Within optB86b-vdW, monazite-type O<sub>4</sub>SeSr is found to have a length of lattice vector a of 6.882 Å, a length of lattice vector b of 7.368 Å, a lattice parameter c of 8.684 Å and a β of 127.12 °. Measurements on it find b = 7.34 Å (single crystal, single-crystal X-ray diffraction, on the paper's own axes).
rhombohedral F<sub>3</sub>Ti was studied in vdW-DF3-opt2, where its length of lattice vector a equals 5.539 Å and its lattice parameter c equals 13.568 Å. Experiment gives it a = 5.426, c = 13.634 Å (VF3 type).
monoclinic EuGeK<sub>2</sub>Se<sub>5</sub> (P2<sub>1</sub>/c, no. 14) was studied in PBEsol, where its length of lattice vector a equals 11.773 Å, its length of lattice vector b equals 9.873 Å, its lattice parameter c equals 8.732 Å and its β equals 89.74 °.
A15 Cr<sub>3</sub>Ir was studied in r2SCAN, where its length of lattice vector a equals 4.716 Å. Experimentally, it has a = 4.685 Å (A15).
Within revTPSS, trigonal As<sub>2</sub>Mn<sub>2</sub>Sr (P-3m1, no. 164) is found to have a length of lattice vector a of 4.200 Å and a lattice parameter c of 7.241 Å. In the lab, it shows a = 4.296, c = 7.3 Å (trigonal CaAl2Si2-type, 300 K, hexagonal setting, powder XRD Rietveld).
o-MnO<sub>3</sub>Tb was studied in r²SCANh, where its length of lattice vector a equals 5.845 Å, its length of lattice vector b equals 7.350 Å and its lattice parameter c equals 5.268 Å. As measured, MnO3Tb (Pnma) has a = 5.3, b = 5.853, c = 7.399 Å (orthorhombic perovskite, single crystal, Pbnm setting, single-crystal X-ray diffraction, on the paper's own axes).
monoclinic I<sub>5</sub>LaO<sub>16</sub>V (P2<sub>1</sub>/c, no. 14) was studied in SCAN, where its length of lattice vector a equals 7.466 Å, its length of lattice vector b equals 18.036 Å, its lattice parameter c equals 12.618 Å and its β equals 124.19 °.
scheelite-type CaO<sub>4</sub>W was studied in r2SCAN, where its length of lattice vector a equals 5.240 Å. Experimentally, it has a = 5.242, c = 11.372 Å (scheelite, 298 K, X-ray diffraction).
antifluorite Na<sub>2</sub>S (Fm-3m, no. 225) was studied in r²SCAN-L, where its length of lattice vector a equals 6.466 Å. Experimentally, it has a = 6.539 Å (antifluorite).
Within LDA, orthorhombic BaIn<sub>2</sub>La<sub>2</sub>Se<sub>7</sub> (Pbam, no. 55) is found to have a length of lattice vector a of 11.878 Å, a length of lattice vector b of 12.659 Å and a lattice parameter c of 4.144 Å.
Within vdW-DF3-opt2, tetragonal CoZr<sub>2</sub> (I4/mcm, no. 140) is found to have a length of lattice vector a of 6.280 Å and a lattice parameter c of 5.458 Å. Experiment gives it a = 6.367, c = 5.513 Å (CuAl2 type).
β-K2SO4-type O<sub>4</sub>SeTl<sub>2</sub> was studied in SCAN, where its length of lattice vector a equals 7.951 Å, its length of lattice vector b equals 5.969 Å and its lattice parameter c equals 10.968 Å. As measured, it has a = 7.927, b = 6.086, c = 10.934 Å (291 K, diffraction, on the paper's own axes).
Within LDA, orthorhombic Cs<sub>2</sub>Ge<sub>3</sub>MgSe<sub>8</sub> (P2<sub>1</sub>2<sub>1</sub>2<sub>1</sub>, no. 19) is found to have a length of lattice vector a of 7.511 Å, a length of lattice vector b of 12.123 Å and a lattice parameter c of 17.448 Å. In the lab, Cs2Ge3MgSe8 (P212121) shows a = 7.663, b = 12.724, c = 17.772 Å (293 K, diffraction, on the paper's own axes).
Within PBEsol, thenardite-type Cd<sub>2</sub>O<sub>4</sub>Si is found to have a length of lattice vector a of 6.004 Å, a length of lattice vector b of 9.826 Å and a lattice parameter c of 11.820 Å. In experiments on it, a = 6.011 Å (single crystal, single-crystal X-ray diffraction, on the paper's own axes).
rhombohedral BNaO<sub>2</sub> (R-3c, no. 167) was studied in r2SCAN, where its length of lattice vector a equals 11.882 Å and its lattice parameter c equals 6.364 Å. Experimentally, BNaO2 (R-3c) has a = 11.925, c = 6.439 Å (X-ray diffraction).
Within optB88-vdW, tetragonal O<sub>6</sub>Sb<sub>2</sub>Zn (P4<sub>2</sub>/mnm, no. 136) is found to have a length of lattice vector a of 4.728 Å and a lattice parameter c of 9.427 Å. When O6Sb2Zn (P42/mnm) is measured, a = 4.67, c = 9.26 Å (trirutile).
Within revTPSS, cubic Cu<sub>3</sub>N (Pm-3m, no. 221) is found to have a length of lattice vector a of 3.779 Å. Measurements on it find a = 3.81 Å (D0_9).
C15 Al<sub>2</sub>Ca (Fd-3m, no. 227) was studied in revPBE, where its length of lattice vector a equals 8.075 Å. In experiments on it, a = 8.038 Å (Cu2Mg type).
chalcopyrite As<sub>2</sub>GeZn was studied in BLYP, where its length of lattice vector a equals 5.869 Å and its lattice parameter c equals 11.599 Å. In experiments on it, a = 5.67, c = 11.15 Å.
Within r²SCAN0, tetragonal AlRe<sub>2</sub> (I4/mmm, no. 139) is found to have a length of lattice vector a of 2.977 Å and a lattice parameter c of 9.446 Å. When AlRe2 (I4/mmm) is measured, a = 2.98, c = 9.58 Å (powder).
Within r²SCAN0, β-AgI (P63mc) is found to have a length of lattice vector a of 4.664 Å and a lattice parameter c of 7.603 Å. Experimentally, AgI (P63mc) has a = 4.58, c = 7.49 Å (hexagonal, X-ray diffraction).
CdGeP<sub>2</sub> chalcopyrite was studied in r2SCAN, where its length of lattice vector a equals 5.760 Å and its lattice parameter c equals 10.828 Å. As measured, it has a = 5.738, c = 10.765 Å (diffraction).
Within AM05, chalcopyrite As<sub>2</sub>SnZn (I-42d, no. 122) is found to have a length of lattice vector a of 5.852 Å and a lattice parameter c of 11.759 Å. Measurements on it find a = 5.851, c = 11.704 Å (chalcopyrite, 298 K).
Within LDA, La3CuGeSe7 (P63) is found to have a length of lattice vector a of 10.535 Å and a lattice parameter c of 6.026 Å. Measurements on it find a = 10.725 Å (hexagonal).
tetragonal B<sub>4</sub>U (P4/mbm, no. 127) was studied in HSE06, where its length of lattice vector a equals 7.098 Å and its lattice parameter c equals 4.005 Å. As measured, it has a = 7.08, c = 3.98 Å (D1e).
CuAl2-type BMn<sub>2</sub> was studied in PBEsol, where its length of lattice vector a equals 5.013 Å and its lattice parameter c equals 4.073 Å. As measured, it has a = 5.149, c = 4.209 Å (tetragonal).
Within PBE0, orthorhombic Bi<sub>2</sub>O<sub>5</sub>Sr<sub>2</sub> (Pnma, no. 62) is found to have a length of lattice vector a of 14.553 Å, a length of lattice vector b of 6.167 Å and a lattice parameter c of 7.673 Å. Experimentally, it has a = 14.293, b = 6.172, c = 7.651 Å (XRD, on the paper's own axes).
Within HSE06+D3, orthorhombic CaAl<sub>2</sub>Si<sub>2</sub>O<sub>7</sub>(OH)<sub>2</sub>·H<sub>2</sub>O (Cmcm, no. 63) is found to have a length of lattice vector a of 5.781 Å, a length of lattice vector b of 8.761 Å and a lattice parameter c of 13.049 Å. Measurements on it find a = 5.85, b = 8.79, c = 13.122 Å (orthorhombic room-temperature phase (Cmcm), 300 K, X-ray diffraction, on the paper's own axes).
3R-CuInO<sub>2</sub> was studied in r²SCAN+rVV10, where its length of lattice vector a equals 3.292 Å and its lattice parameter c equals 17.303 Å. Experiment gives it a = 3.292, c = 17.388 Å (delafossite).
Within PBE0, rock-salt OU is found to have a length of lattice vector a of 4.889 Å. In the lab, it shows a = 4.93 Å (cF8).
α-Co (P6<sub>3</sub>/mmc, no. 194) was studied in r2SCAN, where its length of lattice vector a equals 2.471 Å and its lattice parameter c equals 4.018 Å. As measured, it has a = 2.502, c = 4.059 Å (α, hcp).
Within r2SCAN, tetragonal SiU<sub>3</sub> is found to have a length of lattice vector a of 5.971 Å and a lattice parameter c of 8.553 Å. Experimentally, SiU3 (I4/mcm) has a = 6.029, c = 8.696 Å (tI16).